Co₅Se₈(001) surface (F4̄3m, cubic), 9.7 Å thick; HSE (remark: doubtful: it includes the strain energy of another functional's geometry); surface energy 0.3 J/m²
Cs2RhF4Cl2 (I4/mmm), (100) surface, 3.5 Å film; r2SCAN+D3(BJ)-ATM; surface energy 0.2 J/m²
PtPd₂Ge₄(112̄0) surface (R3̄m, rhombohedral), 3.9 Å thick; GGA-PBEsol; WF 4.7 eV
LaVO₄ (lanthanum vanadate) (P2₁/c, monoclinic), cerium substitutional on lanthanum, substitution level 1/4; rMS-RPBEl; net μ_spin per cell 1 Bohr magnetons; maximum local spin moment 0.897 Bohr magnetons
Cd₅Se₄Te (I4̄, tetragonal); HSE; calculated largest eigenvalue gap in the neighborhood of the Fermi level 1.449 eV; calculated energy of the lowest unoccupied state relative to the highest occupied state 1.449 eV [measured: CdSe0.8Te0.2 (alloy, P63mc): band gap 1.56 eV (film, optical absorption)]
ScNbPd₆ (P4/mmm, tetragonal); GGA-PBEsol; N(E) within ~0.4 eV of E_F 0.477 states/eV per atom
Ti3TaIn2C2 (P3m1), W substituting for Ta, 1 in 4; vdW-DF2 (remark: doubtful: it includes the strain energy of another functional's geometry); substitutional energy 0.9 eV
Mg2La (P63/mmc), Cd substituting for Mg (site 1 of 2), 1 in 24; r2SCAN-L; N(E) within ~0.4 eV of E_F 1.059 states/eV per atom
Cu3Au-type Pt₃Sn, gold substitutional on platinum, 8.33% Au doping; r2SCAN+SOC; N(E) within ~0.4 eV of E_F 0.294 states/eV per atom
Ta₃Ti₂C₅ (R3̄m, rhombohedral), neutral tantalum monovacancy (site 2 of 2), 40-atom supercell, referenced to the pure elements; GGA-PBEsol; ΔE_f 4.6 eV
Ti₃InO (Cmcm, orthorhombic); r²SCAN; lattice parameter a 3.061 angstrom; unit-cell edge length b 11.08 angstrom; unit-cell edge length c 8.773 angstrom
VW8 (I4/mmm), (100) surface, 4.7 Å film; HISS; N(E) within ~0.2 eV of E_F 0.597 states/eV per atom
Co2AlSi (P21); GGA-PBEsol; N(E) within ~0.4 eV of E_F 0.657 states/eV per atom; spin polarization near the Fermi level -25.06 %; maximum local spin moment 0.464 Bohr magnetons; mixing enthalpy with respect to P213 CoSi and P213 CoAl -29.68 meV atom⁻¹
SrScPt₂Zn(100) surface (I4̄m2, tetragonal), 6.3 Å thick; PET-MAD-S 1.6 (machine-learned potential); surface energy 1.2 J/m²
CaSiN2 (I-42d), Sb substituting for Si, 1 in 16; r2SCAN+D3(BJ)-ATM; net μ_spin per cell 1 Bohr magnetons; maximum local spin moment 0.114 Bohr magnetons
Sc2AgZn (P4/mmm); optB88-vdW; N(E) within ~0.4 eV of E_F 0.916 states/eV per atom